{"formula": "VWSe4", "sg": "P21/c", "case": "ferromagnetic", "xc": "HSE06", "calculated band gap [eV]": 0.00}
{"formula": "WSTe", "sg": "P-6m2", "xc": "LDA", "remark": "doubtful: the gap is so narrow that the bands may be crossed or inverted", "calculated band gap [eV]": 0.14}
{"formula": "body-centered cubic molybdenum", "xc": "rVV10", "calculated band gap [eV]": 0.00, "experimental value": "band gap = 0 eV (a metal, no gap)"}
{"formula": "GaInCu2O4", "sg": "Pnnm", "xc": "PBE0", "calculated band gap [eV]": 2.50}
{"formula": "MoCoSi", "sg": "Amm2", "case": "+0.5% uniaxial strain along [001]", "xc": "PBEsol", "calculated band gap [eV]": 0.00}
{"formula": "MoCrB4", "sg": "P-6m2", "case": "using the WMoB4 cell parameters", "xc": "TPSS", "calculated band gap [eV]": 0.00}
{"formula": "GaAl2YN4", "sg": "Cmmm", "xc": "PBEsol", "calculated band gap [eV]": 1.86}
{"formula": "Al2Ti3HfC2", "sg": "P3m1", "xc": "LDA", "calculated band gap [eV]": 0.00}
{"formula": "V5TaCN5", "sg": "P3m1", "xc": "r2SCAN", "calculated band gap [eV]": 0.00}
{"formula": "WMo", "sg": "C2/m", "case": "+1.5% uniaxial strain along [010]", "xc": "PBEsol", "calculated band gap [eV]": 0.00}
{"formula": "BiSb3S3Te3", "sg": "R3m", "xc": "rVV10", "calculated band gap [eV]": 0.30}
{"formula": "ZnLi2OSe", "sg": "P4/mmm", "case": "ε_[100] = +1.2%, uniaxial", "xc": "PBE0", "calculated band gap [eV]": 1.87}
{"formula": "GeSi5", "sg": "P3m1", "xc": "GW (G₀W₀@PBE)", "calculated band gap [eV]": 1.06}
{"formula": "Ga3InSb4", "sg": "R3m", "xc": "HSE03", "calculated band gap [eV]": 0.00, "experimental value": "Ga0.75In0.25Sb (alloy, F-43m): band gap = 0.5 eV (polycrystal, 300 K, electrical and optical)"}
{"formula": "In3AlNSb3", "sg": "R3m", "case": "+2.4% equibiaxial strain in (0001)", "xc": "PBEsol", "calculated band gap [eV]": 0.00}
{"formula": "ZnCd2PbSe4", "sg": "P3m1", "case": "pressure: 4.5 GPa", "xc": "HSE06@PBE", "calculated band gap [eV]": 1.71}
{"formula": "HgGeO3", "sg": "R32", "case": "-3% biaxial strain in the (0001) plane, other dimensions held", "xc": "LAK", "calculated band gap [eV]": 0.30}
{"formula": "scandium aluminate", "sg": "R-3c", "xc": "PBE", "calculated band gap [eV]": 3.99}
{"formula": "Mo2S2SeTe", "sg": "P3m1", "case": "ε_[0001] = +1%, uniaxial", "xc": "SCAN", "calculated band gap [eV]": 0.36}
{"formula": "Al2PSb", "sg": "P3m1", "xc": "MS2", "calculated band gap [eV]": 0.85}
{"formula": "Hf3CN2", "sg": "P-3m1", "case": "ε_[0001] = +2%, uniaxial", "xc": "r2SCAN", "calculated band gap [eV]": 0.00}
{"formula": "sodium perrhenate", "sg": "I41/a", "xc": "PBEsol0", "calculated band gap [eV]": 5.93}
{"formula": "AlGaCu2O4", "sg": "P2/m", "xc": "GW (G₀W₀@PBE)", "calculated band gap [eV]": 2.44, "experimental value": "CuAl0.5Ga0.5O2 (alloy, R-3m): band gap = 2.84 eV (optical absorption)"}
{"formula": "SnGeSi2O8", "sg": "P2/m", "case": "-0.75% equibiaxial strain in (001)", "xc": "LDA", "calculated band gap [eV]": 2.32}
{"formula": "cubic potassium niobate", "case": "-1.5% equibiaxial strain in (110)", "xc": "HSE06@PBE", "calculated band gap [eV]": 3.35}
{"formula": "PdCuNa4F8", "sg": "P-1", "case": "(001)-plane biaxial strain: +2.4%, cell clamped out of plane", "xc": "HSE06", "calculated band gap [eV]": 3.54}
{"formula": "manganese silicon nitride", "sg": "Pna21", "xc": "PBE+U", "calculated band gap [eV]": 2.87, "experimental value": "band gap = 3.5 eV (powder, diffuse reflectance)"}
{"formula": "AlIn6BN2P6", "sg": "Imm2", "case": "ε_[010] = +2.25%, uniaxial", "xc": "HSE06", "remark": "doubtful: the step to a band edge, which was taken from another method's bands, may not hold here", "calculated band gap [eV]": 0.00}
{"formula": "SnSiO4", "sg": "Cmmm", "case": "pressure: 2 GPa", "xc": "PBE", "calculated band gap [eV]": 1.94}
{"formula": "MoSTe", "sg": "R3m", "xc": "HSE06@PBE", "calculated band gap [eV]": 0.72}
{"formula": "Sn3SSe5", "case": "sheet", "xc": "HSE06", "calculated band gap [eV]": 1.46}
{"formula": "gallium selenide", "case": "sheet", "xc": "PBEsol", "calculated band gap [eV]": 2.10}